Band gap: theory against experiment

### B2 YCu
| source | value | notes |
|---|---|---|
| r2SCAN meta-GGA | 0.00 eV | calculated |
| GGA-PBE | 0.00 eV | calculated |
| GGA-PBEsol | 0.00 eV | calculated |
| measured | 0 eV | B2 (CsCl type), a metal, no gap |

### Li3AlN2 (Ia-3)
| source | value | notes |
|---|---|---|
| HSE06 hybrid DFT | 4.15 eV | calculated |
| r2SCAN meta-GGA | 3.57 eV | calculated |
| r2SCAN+rVV10 | 3.53 eV | calculated |
| measured | 4.4 eV | direct |

### CsAgPSe3 (P21/c)
| source | value | notes |
|---|---|---|
| r2SCAN+rVV10 | 1.81 eV | calculated |
| DD-r2SCANH with spin-orbit coupling | 2.95 eV | calculated |
| HSE06 hybrid DFT | 2.41 eV | calculated |
| measured | 2.55 eV | powder, 295 K, diffuse reflectance |

### MgGa2Se4 (R-3m)
| source | value | notes |
|---|---|---|
| HSE06 hybrid DFT | 1.26 eV | calculated |
| rVV10 | 0.00 eV | calculated |
| r2SCAN+D3(BJ) | 0.83 eV | calculated |
| measured | 2.2 eV | 290 K, optical absorption |

### CaPd2Ge2 (I4/mmm)
| source | value | notes |
|---|---|---|
| HSE06 hybrid DFT | 0.00 eV | calculated |
| DFT-LDA | 0.00 eV | calculated |
| r2SCAN meta-GGA | 0.00 eV | calculated |
| measured | 0 eV | a metal, no gap |

### spinel Sn3N4
| source | value | notes |
|---|---|---|
| r2SCAN meta-GGA | 0.92 eV | calculated |
| HSE06 hybrid DFT | 1.71 eV | calculated |
| GGA-PBE | 0.30 eV | calculated |
| measured | 1.6 eV | powder, soft X-ray absorption and emission spectroscopy |
| measured | 1.55 eV | γ, spinel |

### Ti5Si3 (P63/mcm)
| source | value | notes |
|---|---|---|
| r2SCAN meta-GGA | 0.00 eV | calculated |
| HSE06 hybrid DFT | 0.00 eV | calculated |
| GGA-PBEsol | 0.00 eV | calculated |
| measured | 0 eV | metallic, no gap |

### ZrW2O8 (P213)
| source | value | notes |
|---|---|---|
| HSE06 hybrid DFT | 5.21 eV | calculated |
| GGA-PBEsol | 3.63 eV | calculated |
| DFT-LDA | 3.64 eV | calculated |
| measured | 4.0 eV | - |